tetragonal Rb2TeI6: calculated and measured properties

Band gap
- measured: 1.43 eV (optical gap, optical)
- measured: 1.46 eV (optical gap, 300 K, diffuse reflectance)
- calculated, HSE06: 1.97 eV
- calculated, r2SCAN+rVV10: 1.63 eV